DFT results

(NH4)3Ta3Cl10 [R-3m], (10-11) surface by DFT (r2SCAN) => ionization potential 4.17 eV
NiAs-type vanadium monotelluride, (10-12)-oriented surface by r²SCAN+rVV10 => ionization potential 4.24 eV
BaIn2BiSb [R-3m], (01-18)-oriented surface by r²SCAN+rVV10 => ionization potential 3.84 eV
Na7LiCa8As8 [F-43m], (110) surface by DFT (r2SCAN) => ionization potential 3.65 eV
ZnGaAlAs2S [Pmn2_1], (010)-oriented surface by DFT (r2SCAN) => ionization potential 4.92 eV
KHgAs [P6_3/mmc], (11-24)-oriented surface by r²SCAN+rVV10 => ionization potential 3.92 eV
rutile SnO2 [P42/mnm], (100) surface by r²SCAN+rVV10 => ionization potential 8.45 eV; vs measured: SnO2 (rutile, P42/mnm): ionisation energy 8.5 eV
Cs3As7 [F-43m], (100)-oriented surface by DFT (r2SCAN) => ionization potential 3.61 eV
ZnS2 (zinc disulfide) [P6_3/mmc], (0001)-oriented surface by r²SCAN+rVV10 => ionization potential 4.93 eV
NaLiMn2As2 [P4/nmm], (001)-oriented surface by DFT (r2SCAN) => ionization potential 2.33 eV
Al3RhO6 [P2_1/c], (100)-oriented surface by r²SCAN+rVV10 => ionization potential 5.54 eV
ClO2F (chloryl fluoride) [P2_12_12_1], (101)-oriented surface by DFT (r2SCAN) => ionization potential 8.94 eV
GeS2 (germanium disulphide) [Ibam], (110)-oriented surface by DFT (r2SCAN) => ionization potential 6.66 eV
NiCrO3 [R-3], (0001)-oriented surface by DFT (r2SCAN) => ionization potential 4.82 eV
Cs2CaTe2 [Ibam], (010)-oriented surface by r²SCAN+rVV10 => ionization potential 3.92 eV
MgAl2O4 (magnesium aluminium oxide) [I-42m], (110)-oriented surface by DFT (r2SCAN) => ionization potential 6.61 eV